Computed values

Compound	Space group	Case	Method	Remark	Result	experiment
Rb2MnCl5Br	I4mm	-	r²SCAN	-	largest on-site spin moment 3.045 Bohr magnetons	-
rhombohedral BiFeO3	No. 161	-	GGA-PBEsol	-	largest on-site spin moment 3.521 Bohr magnetons	ordered moment = 3.8 μB (for Fe, approximate)
Cu2F6Sr	No. 162	-	LDA	-	largest on-site spin moment 0.723 Bohr magnetons	-
Sr2MnSnO6	I4/m	+1.2% biaxial strain in the (001) plane	GGA-PBEsol	-	largest on-site spin moment 2.504 Bohr magnetons; E_strained − E_unstrained 3.201 meV per atom; average in-plane stress (σxx + σyy)/2 (tensile > 0) 3.514 GPa	-
AgF6Ti	No. 2	+1.5% (001) biaxial strain, out-of-plane dimension fixed	HISS	-	largest on-site spin moment 0.768 Bohr magnetons; E_strained − E_unstrained 0.489 meV per atom; average in-plane stress (σxx + σyy)/2 (tensile > 0) 0.192 GPa	-
CaO5V2	No. 59	-	r²SCAN	-	largest on-site spin moment 0.768 Bohr magnetons	-
F6FeLi	No. 149	-	BLYP	-	largest on-site spin moment 2.137 Bohr magnetons	-
F6GaV	No. 148	-	SCAN+rVV10	-	largest on-site spin moment 1.853 Bohr magnetons	-
BaSrCrTaO6	F-43m	at 4 GPa	r²SCAN	not the ground state	largest on-site spin moment 2.499 Bohr magnetons	-
CrCuO2	No. 63	-1.5% strain applied along the [100] axis	LDA	-	largest on-site spin moment 2.828 Bohr magnetons	CrCuO2 (R-3m): ordered moment = 2.8 μB (for Cr, give or take 0.2, the largest moment of an elliptical helix, at 5 K, by neutron diffraction, on a single crystal)
Br4Co3F4Ni	No. 8	-	HISS	-	largest on-site spin moment 2.693 Bohr magnetons	-
MoSe4Zr	No. 12	-	HISS	-	largest on-site spin moment 2.008 Bohr magnetons	-
AlNiO3	No. 148	-	HSE	-	largest on-site spin moment 1.223 Bohr magnetons	-
F6NbV	No. 139	+4.5% (001) biaxial strain, out-of-plane dimension fixed	HSE	-	largest on-site spin moment 2.464 Bohr magnetons; E_strained − E_unstrained 41.15 meV per atom; average in-plane stress (σxx + σyy)/2 (tensile > 0) 7.636 GPa	-
SeTe3TiV	No. 156	-	HISS	-	largest on-site spin moment 1.605 Bohr magnetons	-
CdMn2TiO6	R3	on the lattice of CdMn2SnO6	GGA-PBEsol	-	largest on-site spin moment 3.962 Bohr magnetons	-
O2SrV	No. 166	-	r²SCAN	not the ground state	largest on-site spin moment 2.385 Bohr magnetons	-
CaFeOS	No. 4	(100) biaxial strain, ε = -2.4%	HISS	-	largest on-site spin moment 3.342 Bohr magnetons; E_strained − E_unstrained 9.585 meV per atom; average in-plane stress (σxx + σyy)/2 (tensile > 0) -3.623 GPa	-
Cl4Fr2I2Mn	No. 139	(001) biaxial strain, ε = +0.5%	r²SCAN	-	largest on-site spin moment 3.231 Bohr magnetons; E_strained − E_unstrained 0.395 meV per atom; average in-plane stress (σxx + σyy)/2 (tensile > 0) 0.179 GPa	-
Cs2KCuF6	Fm-3m	-	PBEsol+U+SOC	-	largest on-site spin moment 1.167 Bohr magnetons; largest single-atom μ_orb (magnitude) 0.110 Bohr magnetons	-
IrO4Rb4	No. 12	-	SCAN0	-	largest on-site spin moment 1.769 Bohr magnetons	-
Cl3CuF3LiSr	No. 1	-	TM	not the ground state	largest on-site spin moment 0.926 Bohr magnetons	-
FPrS	No. 129	-	r²SCAN	-	largest on-site spin moment 1.865 Bohr magnetons	-
PtNO2F6	Cmmm	at 3 GPa	PBEsol+SOC	-	largest on-site spin moment 0.223 Bohr magnetons; largest single-atom μ_orb (magnitude) 0.301 Bohr magnetons	-
FeInIrZr	No. 216	keeping the TiFeIrIn lattice	SCAN	-	largest on-site spin moment 0.102 Bohr magnetons	-
wolframite-type MoNiO4	-	-	PBEsol+U	not the ground state	largest on-site spin moment 1.764 Bohr magnetons	MoNiO4 (C2/m): ordered moment = 1.45 μB (for Ni, 1.5 K, neutron powder diffraction)
CaLa2VO6	R-3	-	r²SCAN+D3(BJ)	-	largest on-site spin moment 0.823 Bohr magnetons	-
HgMg3Mn2Se6	No. 156	keeping the Mg3Mn2HgS6 lattice	r²SCAN	-	largest on-site spin moment 4.377 Bohr magnetons	-
Ba3CaFeRuO9	P3m1	-	SCAN	-	largest on-site spin moment 2.318 Bohr magnetons	-
beta-As2Co2O7	-	pressurized to 15 GPa	vdW-DF2	doubtful: the cell isn't fully relaxed	largest on-site spin moment 2.596 Bohr magnetons	-
Br6HfMn	No. 148	-	PBEsol+SOC	-	largest on-site spin moment 4.379 Bohr magnetons; largest single-atom μ_orb (magnitude) 0.012 Bohr magnetons	-
F4MoN2	No. 2	pressurized to 1 GPa	r²SCAN+rVV10	-	largest on-site spin moment 1.199 Bohr magnetons	-